First-principles data

Q: What does DFT-r2SCAN give for HfThCl8 in I-4m2?
A: The theoretical smallest direct gap is 3.826 eV.

Task: estimate the DD-RSH-CAM result for MgZrTeO6 in P312 (+2% biaxial strain in the (11-20) plane).
Answer: theoretical smallest direct gap 6.009 eV

Task: estimate the PBE0 result for Al₃B₂As₅ in Imm2 (-3% biaxial strain in the (100) plane).
Answer: theoretical smallest direct gap 2.059 eV

Task: estimate the revM06 result for half-Heusler LaPtBi.
Answer: theoretical smallest direct gap 0.818 eV

Q: What does RS-DDH give for BiSeI in C2/m (on the lattice of BiSI)?
A: The theoretical smallest direct gap is 1.874 eV.
In the lab, BiSeI (Pnma) shows a smallest direct gap of 1.39 eV (film, room-temperature photoluminescence peak).

Q: What does HSEsol give for MgPb₃S₂Se₂ in R3m?
A: The theoretical smallest direct gap is 0.832 eV and the hole mass (harmonic mean over directions) is 0.172 m_e.

Task: estimate the DFT-HSE06 result for CsAgOsO₄ in I4̄.
Answer: theoretical smallest direct gap 1.976 eV

Task: estimate the HSE06+D3(BJ) result for SnBrI₃ in P2₁ (at 2 GPa) (remark: doubtful).
Answer: theoretical smallest direct gap 2.357 eV

Task: estimate the vdW-DF-C09 result for PbCdSe2 in P-4m2.
Answer: theoretical smallest direct gap 1.079 eV

Task: estimate the DFT (LDA) result for BaMg2O3 in Immm.
Answer: theoretical smallest direct gap 3.317 eV

Q: What does LAK give for Ag₂CdO₄ in I4₁/a?
A: The theoretical smallest direct gap is 1.159 eV.

Q: What does MN12-SX give for MgZnO2 in Pmmn (+2% biaxial strain in the (100) plane)?
A: The theoretical smallest direct gap is 4.595 eV.
As measured, MgZnO2 (alloy, P63mc) has a band gap of 4.5 eV (film).

Q: What does DFT-HSE06 give for Pt₂Se₂ClF₃ in P1 (on the lattice of Pt2Te2ClF3)?
A: The theoretical smallest direct gap is 2.612 eV.

Q: What does HISS give for Mg₂Sn₂P₃As in C2 (+2.25% biaxial strain in the (001) plane)?
A: The theoretical smallest direct gap is 2.147 eV, the energy relative to the unstrained cell is 8.481 meV/atom and the mean in-plane stress, positive in tension is 2.364 GPa.

Task: estimate the TM result for In₃GaP₃As in Pm (-0.75% biaxial strain in the (001) plane).
Answer: theoretical smallest direct gap 0.712 eV

Q: What does r2SCANh give for HgCd₃S₄ in R3m (on the lattice of HgZn3S4)?
A: The theoretical smallest direct gap is 1.823 eV.